r²SCAN predicts that SnGaZn₂Zr₂ in P-6m2 has a ΔE_f of -0.42 eV per atom.
DFT-LDA predicts that Cd4ZnS5 in I-4m2 has a ΔE_f of -0.71 eV per atom.
r²SCAN+D3(BJ) gives ZrTeSe₂S₂ in P-1 a ΔE_f of -0.85 eV per atom.
r²SCAN gives ordered AlP₀.₂As₀.₆Sb₀.₂ in R3m a ΔE_f of -0.54 eV per atom.
Experimentally, ZrCo2 (Fd-3m) has a formation enthalpy of -107 kJ/mol (298 K, direct synthesis calorimetry). r²SCAN gives C15 ZrCo2 in Fd-3m a ΔE_f of -0.16 eV per atom.
r²SCAN predicts that AlZn₂Ti₃ in P4/mmm has a ΔE_f of -0.30 eV per atom.
r²SCAN predicts that Al₃CuY₂ in Cm has a ΔE_f of -0.51 eV per atom.
HSE predicts that Nb₃TiTa₂ in R-3m has a ΔE_f of 0.09 eV per atom.
DFT-LDA gives W₃Mo₃Nb₂Ta₄ in I4/mmm (remark: doubtful: it includes the strain energy of another functional's geometry) a ΔE_f of -0.12 eV per atom.
DFT-LDA gives ordered Mg₀.₂₅Hg₀.₇₅O in Pmmm (remark: doubtful: it includes the strain energy of another functional's geometry) a ΔE_f of -1.18 eV per atom.
SevenNet-0 (machine-learned potential) predicts that ordered W₀.₅Mo₀.₅SiC₂ in P3m1 has a ΔE_f of 0.08 eV per atom.
GGA-PBEsol gives Ti2C in R-3m a ΔE_f of -0.71 eV per atom.
GGA-PBEsol gives MoNbV₂Si₄ in Pmm2 a ΔE_f of -0.36 eV per atom.
r²SCAN predicts that Al₂B₃P₄N in R3m has a ΔE_f of -0.06 eV per atom.
HSE gives Cu₂YLaO₄ in P-3m1 (m/n superlattice, m = 1, n = 1) a ΔE_f of -2.50 eV per atom.
HSE predicts that Pt₂Ta in I4/mmm has a ΔE_f of -0.94 eV per atom.